{"compound": "demicheleite-(I) (bismuth thioiodide)", "space_group": "Pnma", "method": "rVV10", "unit cell dimension a [Å]": 8.639, "lattice parameter b [Å]": 4.233, "cell length c [Å]": 10.479, "lab value": "a = 8.513, b = 4.176, c = 10.262 Å (powder X-ray diffraction, on the paper's own axes)"}
{"compound": "Ru2TiSi", "space_group": "Fm-3m", "method": "r2SCAN-L", "unit cell dimension a [Å]": 5.983, "lab value": "a = 5.96 Å (L2_1, powder, XRD Rietveld refinement)"}
{"compound": "corundum-type chromium sesquioxide", "method": "rev-vdW-DF2", "unit cell dimension a [Å]": 4.900, "cell length c [Å]": 13.760, "lab value": "a = 4.954 Å (hexagonal)"}
{"compound": "CsCl-type caesium auride", "space_group": "Pm-3m", "method": "PBE", "unit cell dimension a [Å]": 4.373, "lab value": "a = 4.263 Å (X-ray diffraction)"}
{"compound": "L12 Pd3Sn", "space_group": "Pm-3m", "method": "SCAN", "unit cell dimension a [Å]": 3.987, "lab value": "a = 3.975 Å"}
{"compound": "o-lithium tetrahydridoborate", "method": "r2SCAN", "unit cell dimension a [Å]": 7.169, "lattice parameter b [Å]": 4.368, "cell length c [Å]": 6.576}
{"compound": "CuMnO2", "space_group": "C2/m", "method": "r2SCAN", "unit cell dimension a [Å]": 5.592, "lattice parameter b [Å]": 2.874, "cell length c [Å]": 5.880, "β angle [°]": 104.10, "lab value": "a = 5.592, b = 2.883, c = 5.892 Å (on the paper's own axes)"}
{"compound": "cotunnite-type strontium dihydride", "method": "r2SCAN0", "unit cell dimension a [Å]": 6.340, "lattice parameter b [Å]": 3.839, "cell length c [Å]": 7.291, "lab value": "a = 6.361, b = 3.857, c = 7.303 Å (293 K, diffraction, on the paper's own axes)"}
{"compound": "HoIr", "space_group": "Pm-3m", "method": "optB86b-vdW", "unit cell dimension a [Å]": 3.382, "lab value": "a = 3.383 Å (diffraction)"}
{"compound": "tetradymite-type Sb2Te2Se", "space_group": "R-3m", "method": "PBEsol", "unit cell dimension a [Å]": 4.181, "cell length c [Å]": 29.538, "lab value": "a = 4.178, c = 29.896 Å (rhombohedral tetradymite, 300 K, hexagonal setting, powder XRD)"}
{"compound": "chalcopyrite copper thiogallate", "space_group": "I-42d", "method": "OFR2", "unit cell dimension a [Å]": 5.296, "cell length c [Å]": 10.489, "lab value": "a = 5.36 Å (298 K)"}
{"compound": "2H-zinc monosulfide", "method": "PBE+D3", "unit cell dimension a [Å]": 3.795, "cell length c [Å]": 6.233, "lab value": "a = 3.84, c = 6.28 Å (wurtzite)"}
{"compound": "chalcopyrite manganese germanium diarsenide", "method": "r2SCAN", "unit cell dimension a [Å]": 5.826, "cell length c [Å]": 11.073}
{"compound": "pseudo-hollandite TlCr5Se8", "method": "r2SCAN", "unit cell dimension a [Å]": 18.945, "cell length c [Å]": 9.095, "β angle [°]": 105.33, "lab value": "a = 18.699, b = 3.594, c = 8.942 Å (diffraction, on the paper's own axes)"}
{"compound": "calcium magnesium silicide", "space_group": "Pnma", "method": "optB86b-vdW", "unit cell dimension a [Å]": 7.414, "lattice parameter b [Å]": 4.408, "cell length c [Å]": 8.257, "lab value": "a = 7.441, b = 4.41, c = 8.292 Å (100 K, diffraction, on the paper's own axes)"}
{"compound": "Swarts reagent", "space_group": "Ama2", "method": "r2SCAN+D3", "unit cell dimension a [Å]": 7.203, "lattice parameter b [Å]": 7.342, "cell length c [Å]": 4.804, "lab value": "a = 7.26, b = 7.46, c = 4.95 Å (single crystal, single-crystal diffraction, on the paper's own axes)"}
{"compound": "Ti2InC MAX phase", "method": "HSEsol", "unit cell dimension a [Å]": 3.092, "cell length c [Å]": 14.002, "lab value": "a = 3.133, c = 14.1 Å (211 MAX phase, hexagonal, powder, 300 K, synchrotron XRD)"}
{"compound": "L12 ScRh3", "method": "r2SCAN", "unit cell dimension a [Å]": 3.897, "lab value": "a = 3.898 Å (ordered Cu3Au type)"}
{"compound": "calomel (mercury monochloride)", "method": "r2SCAN-L", "unit cell dimension a [Å]": 4.534, "cell length c [Å]": 11.111, "lab value": "a = 4.48, c = 10.906 Å"}
{"compound": "skutterudite cobalt triarsenide", "method": "HSEsol", "unit cell dimension a [Å]": 8.095, "lab value": "a = 8.189 Å (skutterudite, X-ray diffraction)"}
{"compound": "Ba(IO3)2·H2O", "space_group": "C2/c", "method": "rVV10", "unit cell dimension a [Å]": 13.238, "lattice parameter b [Å]": 7.991, "cell length c [Å]": 9.045, "β angle [°]": 131.11, "lab value": "b = 7.981 Å (single crystal, 295 K, single-crystal X-ray diffraction, on the paper's own axes)"}
{"compound": "antimonic oxide", "space_group": "C2/c", "method": "HSE06+D3", "unit cell dimension a [Å]": 12.585, "lattice parameter b [Å]": 4.752, "cell length c [Å]": 5.403, "β angle [°]": 103.97, "lab value": "a = 12.65, b = 4.78, c = 5.42 Å (powder, X-ray diffraction, on the paper's own axes)"}
{"compound": "SbSeI", "space_group": "Pnma", "method": "HSE06+D3", "unit cell dimension a [Å]": 8.507, "lattice parameter b [Å]": 4.065, "cell length c [Å]": 10.234, "lab value": "a = 8.698, b = 4.127, c = 10.412 Å (structure determination, on the paper's own axes)"}
{"compound": "perovskite potassium zinc trifluoride", "space_group": "Pm-3m", "method": "LDA", "unit cell dimension a [Å]": 3.973, "lab value": "a = 4.055 Å (cubic perovskite, X-ray diffraction)"}
{"compound": "Na2ZnGe2S6", "space_group": "Cc", "method": "PBEsol", "unit cell dimension a [Å]": 7.287, "lattice parameter b [Å]": 12.312, "cell length c [Å]": 11.449, "β angle [°]": 100.85}
{"compound": "cubic Laves phase yttrium dialuminide", "method": "PBE+D3", "unit cell dimension a [Å]": 7.781, "lab value": "a = 7.853 Å (C15)"}
{"compound": "gadolinium gallium garnet (GGG)", "method": "vdW-DF2", "unit cell dimension a [Å]": 12.729, "lab value": "a = 12.376 Å (garnet, high-purity stoichiometric)"}
{"compound": "NbFeSb", "space_group": "F-43m", "method": "LAK", "unit cell dimension a [Å]": 6.002, "lab value": "a = 5.95 Å (half-Heusler)"}
{"compound": "neodymium hexaboride", "space_group": "Pm-3m", "method": "PBE", "unit cell dimension a [Å]": 4.133, "lab value": "a = 4.11 Å (CaB6 type (D21))"}
{"compound": "MgS", "space_group": "F-43m", "method": "r2SCANh", "unit cell dimension a [Å]": 5.658, "lab value": "a = 5.62 Å (zincblende)"}
{"compound": "Tb4GaSbS9", "space_group": "Aea2", "method": "r2SCAN", "unit cell dimension a [Å]": 13.536, "lattice parameter b [Å]": 13.891, "cell length c [Å]": 14.149, "lab value": "a = 13.53, b = 13.85, c = 14.05 Å (293 K, diffraction, on the paper's own axes)"}
{"compound": "CsInTe2", "space_group": "C2/c", "method": "LAK", "unit cell dimension a [Å]": 12.772, "lattice parameter b [Å]": 12.766, "cell length c [Å]": 18.357, "β angle [°]": 99.60}